First-principles data

MnV₂O₄ (space group #227) by MS2 → Mn spin moment 3.85 μ_B, V spin moment 1.51 μ_B; vs observed: ordered moment = 4.2 μB (for Mn, roughly, at 5 K, by neutron diffraction, on a powder), ordered moment = 1.3 μB (for V, roughly, at 5 K, by neutron diffraction, on a powder)
C11b Hf₂Cu by PBEsol → formation enthalpy -0.16 eV/atom
BiSbTeSe2 (space group R3m) by r²SCANh → V/N 30.9 Å3/atom
MnGeP₂ chalcopyrite by PBE → V/N 20.4 Å3/atom
c-Hf₃N₄ by r2SCAN → a-axis lattice constant 6.696 angstrom; vs observed: a = 6.702 Å (powder)
demicheleite-(I) (BiSI) (space group #62), at the r2SCAN+rVV10 geometry by B3LYP (remark: it relaxed far from the starting structure) → computed lowest direct bandgap 2.87 eV; vs observed: smallest direct gap = 1.63 eV (room-temperature photoluminescence peak)
spinel CdCr₂S₄ by OFR2 → net spin moment 0.86 μ_B/atom; vs observed: saturation moment per atom = 0.86 μB (spinel)
NiSO4 (space group Cmcm) by revPBE → Ni spin moment 1.60 μ_B; vs observed: ordered moment = 2.1 μB (orthorhombic, for Ni, 4.2 K)
rock salt VO by PBE+U → V spin moment 2.19 μ_B
chalcopyrite AgInTe₂, at the r2SCAN+rVV10 geometry by PBE0 → computed band gap 1.57 eV; vs observed: band gap = 1.03 eV
alpha-Bi₂O₃ (space group #14) by PBE+D3 → V/N 16.5 Å3/atom; vs observed: volume = 16.47 Å³/atom (diffraction)
rock salt RbF by r²SCAN+D4 (remark: without LO-TO splitting) → highest Γ-point phonon frequency 160 cm-1; vs observed: highest zone-centre phonon = 156 cm⁻¹ (far-infrared reflection)
cubic Laves phase CeAl₂ by vdW-DF3-opt2 → Ce spin moment 0.76 μ_B; vs observed: ordered moment = 0.89 μB (for Ce, maximum value in modulated-moment structure)
antifluorite K₂Se by B3LYP → V/N 39.3 Å3/atom; vs observed: volume = 37.69 Å³/atom (diffraction)
LiAlO2 (space group P41212) by optB88-vdW → V/N 10.6 Å3/atom; vs observed: volume = 10.43 Å³/atom (345 K, diffraction)
monazite EuPO₄ by r²SCANh → computed band gap 1.81 eV
GdSi (space group #62) by LAK → a-axis lattice constant 8.089 angstrom, unit-cell parameter b 3.882 angstrom, lattice parameter c 5.805 angstrom; vs observed: a = 7.973, b = 3.858, c = 5.753 Å (diffraction, on the paper's own axes)
LaNiO₂ (space group #123) by PBE+D3 → V/N 13.0 Å3/atom
AlB2-type MnB₂ by AM05 → V/N 7.4 Å3/atom; vs observed: volume = 7.92 Å³/atom (diffraction)
wolframite-type MnWO₄ by PBE+U → high-frequency dielectric constant 4.92; vs observed: electronic permittivity = 5.59 (monoclinic wolframite-type, single crystal, along a, 10 K, polarized infrared reflectivity)
zinc blende InSb by r²SCAN0 → a-axis lattice constant 6.502 angstrom; vs observed: a = 6.46 Å
NH₆AsO₄ (space group #122) by vdW-DF3-opt2 → computed lowest direct bandgap 4.31 eV
Ba₂ZnSi₂O₇ (space group #15) by PBE → V/N 15.3 Å3/atom; vs observed: volume = 14.81 Å³/atom (293 K, diffraction)
DyVO4 (space group I41/amd), on the r2SCAN structure by r²SCANh (remark: 4f levels left out) → computed band gap 4.20 eV; vs observed: band gap = 3.65 eV (powder, diffuse reflectance)
YAg (space group Pm-3m) by vdW-DF-cx → formation enthalpy -0.36 eV/atom; vs observed: formation enthalpy = -53.6 kJ/mol
Sr₂SnS₃F₂ (space group #62), r2SCAN-optimized structure by HISS → computed lowest direct bandgap 3.72 eV
Si2ON2 (space group Cmc21) by vdW-DF-cx → bulk modulus K 111 GPa
perovskite KNiF₃ (space group #221) by HSE06 → computed lowest direct bandgap 6.19 eV; vs observed: band gap = 6.2 eV (cubic perovskite, approximate value)
chalcopyrite ZnSnP2 (space group I-42d) by RPBE → high-frequency dielectric constant 12.4; vs observed: electronic permittivity = 8.08 (chalcopyrite, 300 K)
Ni₂NbSn (space group #225) by PBE → V/N 14.9 Å3/atom; vs observed: volume = 14.58 Å³/atom (diffraction)
cubic BaTiO₃ by PET-OMATPES (a learned potential that was trained on r²SCAN), at its own relaxed structure and not DFT's → formation enthalpy -3.41 eV/atom; vs observed: BaTiO3 (P4mm): formation enthalpy = -3.424 eV/atom
sillenite-type Bi₁₂SiO₂₀ by BEEF-vdW → shear modulus of a randomly oriented polycrystal 25.9 GPa, aggregate Young's modulus 66.5 GPa, isotropic transverse contraction ratio 0.281, stiffness matrix element C11 104 GPa, stiffness matrix element C12 23.8 GPa, stiffness matrix element C13 23.8 GPa; vs observed: shear modulus = 33 GPa, Young's modulus = 84 GPa, Poisson's ratio = 0.28, C11 = 129.8 GPa, C12 = 28 GPa (295 K)